DFT results

Q: What does SevenNet-l3i5 (machine-learned potential) give for Ni incorporated on the Cu sublattice (Ni(Cu)) in CoCuAl₂ (space group Fm3̄m, No. 225) (1 in 8)?
A: The substitution energy is -0.9 eV.

Q: What does HSE06 give for CdNiF₄ (space group Cmmm, No. 65)?
A: The formation energy is -2.4 eV per atom.

Task: estimate the BEEF-vdW result for the (010) surface of InSn₅ (space group Cmmm, No. 65) (21.6 Å film).
Answer: work function 4.3 eV

Q: What does r2SCAN give for the (001) surface of Nb₅In₂ (space group C2/m, No. 12) (14.7 Å film)?
A: The density of states within about 0.2 eV of the Fermi level is 0.891 states/eV per atom.

Q: What does SevenNet-l3i5 (machine-learned potential) give for Pd incorporated on the Rh sublattice (Pd(Rh)) (5-fold site) in La₂MnRh₃Sb₄ (space group C222, No. 21) (1 in 9)?
A: The substitution energy is -0.1 eV.

Q: What does PBEsol give for the (110) surface of PdZn8 (space group I4/mmm) (11.5 Å film)?
A: The density of states within about 0.2 eV of the Fermi level is 0.309 states/eV per atom.

Task: estimate the MACE-MPA-0 (machine-learned potential) result for a neutral H interstitial in BaPd2Al5 (space group Immm) (32-atom cell, from the pure elements).
Answer: formation energy -0.3 eV

Task: estimate the r2SCAN result for the (101̄0) surface of CoNi₂Cu₂ (space group P3̄m1, No. 164) (8.6 Å film).
Answer: mean distance to the nearest neighbour 2.419 Å, distance between the film's outermost nuclei 7.736 Å and shortest distance between two atoms 2.371 Å

Q: What does HSE06 give for Si incorporated on the Ge sublattice (Si(Ge)) in Hf₃GeCN (space group P3̄m1, No. 164) (1 in 6) (remark: doubtful: it includes the strain energy of another functional's geometry)?
A: The substitution energy is 0.1 eV.

Q: What does optB88-vdW give for Rh incorporated on the Ti sublattice (Rh(Ti)) in osbornite (TiN) (1 in 16) (remark: doubtful: it includes the strain energy of another functional's geometry)?
A: The substitution energy is 5.8 eV.

Q: What does r2SCAN give for a neutral Ca vacancy (V(Ca)) (11-fold site) in Ca₄Ni₃Bi₈ (space group P4̄m2, No. 115) (30-atom cell, from the pure elements)?
A: The formation energy is 2.7 eV.

Q: What does LDA give for Br incorporated on the Se sublattice (Br(Se)) (site 4 of 4) in KLaGeSe₄ (space group P2₁, No. 4) (1 in 16)?
A: The theoretical widest gap near the Fermi level is 1.218 eV and the theoretical gap between filled and empty levels is 0.000 eV.

Task: estimate the r2SCAN result for Nb substituting for Ti (3-fold site) in Ti2W2C3 (space group R3m) (1 in 8).
Answer: density of states within about 0.4 eV of the Fermi level 0.389 states/eV per atom

Experimentally, Ba2BiTaO6 (R-3) has a band gap of 3.2 eV (film, 40 nm, optical absorption).
Q: What does HSE12 give for rhombohedral Ba₂BiTaO₆?
A: The theoretical widest gap near the Fermi level is 3.961 eV and the theoretical gap between filled and empty levels is 3.961 eV.

Task: estimate the LDA result for B2 FeSi.
Answer: density of states within about 0.4 eV of the Fermi level 0.493 states/eV per atom

Q: What does r2SCAN give for Se incorporated on the S sublattice (Se(S)) (next to 2 In, 3 Na and 1 Tl) in Na₂TlInS₄ (space group P2/m, No. 10) (1 in 16)?
A: The theoretical widest gap near the Fermi level is 1.005 eV and the theoretical gap between filled and empty levels is 1.005 eV.

Task: estimate the PBEsol result for ScVAs₂O₈ (space group C2/m, No. 12).
Answer: volume 12 Å³ per atom

Q: What does r²SCAN+rVV10 give for a neutral Y vacancy (V(Y)) (16-fold site) in YAgAl₂ (space group C2/m, No. 12) (36-atom cell, from the pure elements)?
A: The formation energy is 2.9 eV.

Q: What does PBEsol give for the (001) surface of Ti₅NbZn₆ (space group Immm, No. 71) (11.9 Å film)?
A: The surface energy is 1.9 J/m².

Q: What does vdW-DF-C09 give for the (001) surface of Sr₂La₂O₅ (space group Cmce, No. 64) (13.6 Å film)?
A: The theoretical smallest direct gap is 3.065 eV.

Task: estimate the WC result for BaSrBi₂Cu₂S₆ (space group Amm2, No. 38) (remark: doubtful).
Answer: electron effective mass 0.35 electron masses

Task: estimate the r2SCAN result for Mg incorporated on the Si sublattice (Mg(Si)) in SiO₂ (space group P6₃22, No. 182) (1 in 12).
Answer: net spin moment of the cell 2 μB and largest spin moment on one atom 0.379 μB

Task: estimate the PBEsol+D3(BJ) result for the (010) surface of K2BaCd2Te4 (space group C2/m) (9.2 Å film) (remark: doubtful: it includes the strain energy of another functional's geometry).
Answer: surface energy 0.7 J/m²

Q: What does HSE12 give for Ti₂NbAl₉ (space group I4/mmm, No. 139)?
A: The density of states within about 0.4 eV of the Fermi level is 0.242 states/eV per atom.